Within r2SCAN+U, LiO2V (C2/m, monoclinic) is found to have a volume of 8.9 A^3/atom.

Within r2SCAN+U, Cu3GeO4 (C2/m, monoclinic) is found to have a volume of 11.2 A^3/atom.

Within HSE06 hybrid DFT, LiBO2 (lithium metaborate) (I-42d, tetragonal) is found to have a volume of 7.1 A^3/atom. Measurements on LiBO2 (P21/c) find a volume of 9.26 Å³/atom (diffraction).

OsSc6Te2 (P-62m, hexagonal) was studied in r2SCAN+rVV10, where its volume equals 21.9 A^3/atom. When OsSc6Te2 (P-62m) is measured, the volume is 21.63 Å³/atom (diffraction).

DyF4Na (P1, triclinic) was studied in r2SCAN meta-GGA, where its volume equals 11.9 A^3/atom.

CoNi4W2 (C2/m, monoclinic) was studied in r2SCAN meta-GGA, where its volume equals 11.9 A^3/atom.

MoO5S (P4/n, tetragonal) was studied in r2SCAN+D4, where its volume equals 11.2 A^3/atom.

Within r2SCAN meta-GGA, CrScSnV (F-43m, cubic) is found to have a volume of 18.1 A^3/atom.

HLi2Mo6N9 (P3m1, trigonal) was studied in r2SCAN meta-GGA, where its volume equals 9.5 A^3/atom.

Within r2SCAN+rVV10, As2CdMg2 (Fdd2, orthorhombic) is found to have a volume of 23.4 A^3/atom.

Within r2SCAN+rVV10, As3TaW2 (P-6m2, hexagonal) is found to have a volume of 16.4 A^3/atom.

Al2TiO5 (Pnma) was studied in r2SCAN meta-GGA, where its volume equals 10.2 A^3/atom.

Within r2SCAN+rVV10, Bi7Cs3 (P212121, orthorhombic) is found to have a volume of 44.7 A^3/atom.

Within r2SCAN meta-GGA, O4Pb3Th5 (P4/mmm, tetragonal) is found to have a volume of 22.8 A^3/atom.

Within r2SCAN meta-GGA, C2Mo2N4NbTa3 (Amm2, orthorhombic) is found to have a volume of 10.7 A^3/atom.

N4Sc3Zr (Cmmm, orthorhombic) was studied in r2SCAN meta-GGA, where its volume equals 11.5 A^3/atom.

CsGa5Te8 (I-4m2, tetragonal) was studied in r2SCAN+rVV10, where its volume equals 33.1 A^3/atom.

Within HSE06 hybrid DFT, ordered In0.25Al0.75P (Pmn21, orthorhombic) is found to have a volume of 21.7 A^3/atom.

AlPtSi (F-43m, cubic) was studied in r2SCAN meta-GGA, where its volume equals 16.2 A^3/atom.

Ba3Ga3N5 (P-1, triclinic) was studied in HSE06 hybrid DFT, where its volume equals 16.9 A^3/atom. In the lab, Ba3Ga3N5 (C2/c) shows a volume of 17.38 Å³/atom (293 K, diffraction).

Within DFT (PBEsol), Nb2SiS (P-6m2) is found to have a volume of 15.7 A^3/atom.

Within r2SCAN+rVV10, K4Pr2S4Se3 (P2, monoclinic) is found to have a volume of 28.8 A^3/atom.

Within HSE06 hybrid DFT, HfO4Ra2 (Pnma, orthorhombic) is found to have a volume of 20.8 A^3/atom.

Within PBE0, BaGaNbO6Sr (F-43m, cubic) is found to have a volume of 12.6 A^3/atom.